Compound & Symmetry & Case & Functional & Remark & Result & experiment \\
\hline
(110)-oriented β-PtI₂ surface & P2₁/c & d_slab = 10.3 Å & HSE06@PBE & - & conduction band minimum below the vacuum level 4.75 eV & - \\
(110)-oriented zincblende AlN surface & - & d_slab = 6.2 Å & r²SCAN & - & conduction band minimum below the vacuum level 2.90 eV & AlN (P63mc): electron affinity 1.9 eV \\
galena (PbS) & Fm3̄m & - & revTPSS & doubtful: it includes the strain energy of another functional's geometry & ΔE_f -0.56 eV/atom & formation enthalpy -100 kJ/mol (298 K) \\
VFe & - & (110)-oriented film, ≈10 Å thick, V → Ti substitution at the outermost V sites & GGA-PBE & - & E_vac − E_F 4.23 eV & - \\
Co₃Sn₂S₂ & R3̄m & neutral Sn on the Co site (Sn_Co), 28 atoms per supercell & GGA-PBEsol & doubtful: the moment doesn't fit the electron count, so bands are partly filled on this k-mesh & net magnetic moment of the simulation cell (spin only) 4.095 Bohr magnetons; maximum spin magnetic moment on a single atom 0.419 Bohr magnetons & - \\
Hf₃Nb₂Al₃ & P6₃/mcm & substitutional Sc on the Nb site (Sc_Nb), 25% Sc substitution & AM05 & - & near-Fermi-level density of states (DOS, window half-width ≈ 0.4 eV) 0.830 states/eV per atom & - \\
In & Fm3̄m & - & revPBE & - & cell volume per atom 28.9 Å^3/atom & In (I4/mmm): volume 26.14 Å³/atom (diffraction) \\
Mg6SeS2Te3 & P-62m & - & PET-OMAD-S (machine-learned potential) & - & mixing energy relative to Mg₂STe and Mg₂SeTe in the P6̄m2 structure 0.198 meV/atom & - \\
tsumoite (BiTe) & - & neutral Bi vacancy (V_Bi) (site 1 of 3), 36 atoms per supercell & PBE+D3(BJ) & doubtful: the moment doesn't fit the electron count, so bands are partly filled on this k-mesh & net magnetic moment of the simulation cell (spin only) 1.429 Bohr magnetons; maximum spin magnetic moment on a single atom 0.150 Bohr magnetons & - \\
Rb₂SnF₆ & P3̄m1 & - & PET-MAD-S 1.6 (machine-learned potential) & - & cell volume per atom 16.8 Å^3/atom & - \\
CoAl₂O₄ & Fd3̄m & neutral Co vacancy (V_Co), 56 atoms per supercell & r²SCAN & - & net magnetic moment of the simulation cell (spin only) 2.966 Bohr magnetons; maximum spin magnetic moment on a single atom 2.592 Bohr magnetons & - \\
CuCr4AlTe8 & I-4m2 & Cl substituting for Te (next to 1 Al and 3 Cr), 1 in 16 & GGA-PBE & - & unit cell dimension a 8.060 Å; lattice parameter c 11.37 Å; ⟨d_NN⟩ (dopant site, 4-fold coordination) 2.944 Å; volume change per atom 0.288 % & - \\
(111)-oriented Cs₂GeCl₆ surface & Fm3̄m & d_slab = 11.4 Å & LAK & - & valence band maximum below the vacuum level 6.97 eV & - \\
AlBP2 & C2/m & C substituting for P (next to 1 Al, 2 B and 1 P), 1 in 24 & DFT-LDA & doubtful: it includes the strain energy of another functional's geometry & energy of substitution 1.97 eV & - \\
Sn₇Ge₃Si₂ & P3m1 & - & GFN1-xTB (tight binding) & - & elastic stiffness constant C44 18.65 GPa; Poisson's ratio from the Hill-averaged bulk and shear moduli 0.330; empirical-model Hv 3.320 GPa & - \\
zircon (ZrSiO₄) & - & - & PET-OMAD-S (machine-learned potential) & - & cell volume per atom 10.9 Å^3/atom & volume 10.93 Å³/atom (diffraction) \\
ScSbSeTe₂ & - & substitutional Sn on the Sb site (Sn_Sb) in a sheet, site fraction 1/7 & r²SCAN & doubtful & E_vac − E_F 5.27 eV & - \\
Ge2Si2C & Cm & - & GFN1-xTB (tight binding) & - & near-Fermi-level density of states (DOS, window half-width ≈ 0.4 eV) 0.197 states/eV per atom & - \\
WVN2 & P63/mmc & - & GGA-PBE & - & unit cell dimension a 2.799 Å; lattice parameter c 11.14 Å & - \\
wurtzite GaAs & P63mc & (10-10) surface, 6.9 Å film & GGA-PBEsol & - & mean distance to the closest neighbouring atom 2.421 Å; slab thickness between the outermost nuclei 5.190 Å; shortest interatomic distance 2.384 Å & - \\
(110)-oriented double perovskite Cs₂AgInF₆ surface & - & d_slab = 12.7 Å & HSE06@PBE & - & conduction band minimum below the vacuum level 3.42 eV & - \\
MoReS₄ & C2/m & 2D sheet, 2-layer slab & optB88-vdW & - & cleavage energy E_cl 0.50 J/m2 & - \\
(001)-oriented Ta₂NbGe₃Si₃ surface & C2 & d_slab = 20.0 Å & GGA-PBE & doubtful: it includes the strain energy of another functional's geometry & specific surface energy 1.98 J/m2 & - \\
Se & P3₁21 & substitutional I (I_Se), biaxial ε_∥ = -1% on (0001), doping level 1/27 & GGA-PBEsol & - & calculated gap between the highest occupied and lowest unoccupied levels 0.000 eV & - \\